| Formula | Space group | Case | measured | Functional | Remark | Calculated band gap E_g [eV] |
|---|---|---|---|---|---|---|
| Cd3Te5Zn2 | R3m | - | Zn0.40Cd0.60Te (alloy, F-43m): band gap 1.84 eV (film, 4.5 K, exciton photoluminescence plus binding energy) | GGA-PBEsol | - | 0.69 |
| AlCl6Cs2Na | Fm-3m | - | - | HSE | - | 5.50 |
| Ge2NbO6Ru | R3 | - | - | r²SCAN+rVV10 | - | 0.00 |
| Ti3N4 (titanium(IV) nitride) | I-43d | at the lattice parameters of Zr3N4 | unstrained Ti3N4 (phase not stated): optical gap 0.93 eV | HSE | - | 1.18 |
| Cd5Hg3S8 | P3m1 | ε_biax = -3% in the (0001) plane | - | LDA (VWN) | doubtful: the gap is so narrow that the bands may be crossed or inverted | 0.05 |
| HfS4Sn | P3m1 | ε_biax = -1.5% in the (0001) plane | - | DFT-LDA | - | 0.91 |
| D03 Fe3Ga | - | under 4 GPa | - | HISS | - | 0.00 |
| GeO8SiSn2 | Cmm2 | - | - | HSE | - | 3.43 |
| V2MoCr | F-43m | +3% biaxial strain in the (001) plane, other dimensions held | - | r²SCAN | - | 0.00 |
| Cd4S2SeTe | R3m | - | - | HSE | - | 0.78 |
| α-SrSiO3 | C2/c | +3.6% biaxial strain in the (001) plane | - | DFT-LDA | - | 4.38 |
| Ge3N4 (germanium nitride) | I-43d | - | - | DFT-LDA | - | 1.92 |
| Al2As2BSb | Imm2 | at the lattice parameters of Ga2BAs2Sb | - | HSE | - | 1.49 |
| InNi2Si2 | I4/mmm | - | - | TM | - | 0.00 |
| VCo3Ga4 | P4/mmm | - | - | HSE | - | 0.00 |
| As2GaIn2Sb | P3m1 | [0001] axis strained uniaxially by -0.8% | - | HSE12 | - | 0.00 |
| AsGeNa | R3m | - | - | HSE | - | 0.78 |
| Hg5S3Te2 | Imm2 | at the lattice parameters of Cd5S3Te2 | - | DFT-LDA | - | 0.00 |
| Cu2MgO4 | I4_1/a | - | - | r²SCAN0 | - | 3.01 |
| Cl4Fr2Ge | I4/mmm | - | - | GGA-PBEsol | - | 1.44 |
| Cs3BrI2 | P-3m1 | - | - | HSE12 | - | 5.17 |
| AlFe2 | P-3m1 | - | - | WC | - | 0.00 |
| K2NaO9Ta3 | P-3m1 | - | - | DFT-LDA | - | 2.11 |
| AuBiRb2 | Cmcm | - | - | GGA-PBEsol | - | 0.88 |
| F2Fe2OS2Sr2 | I4/mmm | - | - | HSE | doubtful | 1.81 |
| hexagonal close-packed ruthenium | - | [1-100] axis strained uniaxially by -1% | unstrained Ru (P63/mmc): band gap 0 eV (a metal, no gap) | HSE | - | 0.00 |
| Na2N3I | P4/mbm | - | - | revM06 | - | 5.70 |
| AgIn3IrTi3 | P-6 | - | - | HSE | - | 0.00 |
| CoNi2Ga | P4/mmm | on the lattice of PtNi2Ga | - | HSEsol | - | 0.00 |
| layered lithium niobite | - | ε_biax = +2.4% in the (11-20) plane | - | r²SCAN | - | 1.61 |
| As3PSiSnZn2 | P1 | - | - | HISS+SOC | - | 2.00 |
| PtCu2Ga | P4/mmm | - | - | r²SCAN-L | - | 0.00 |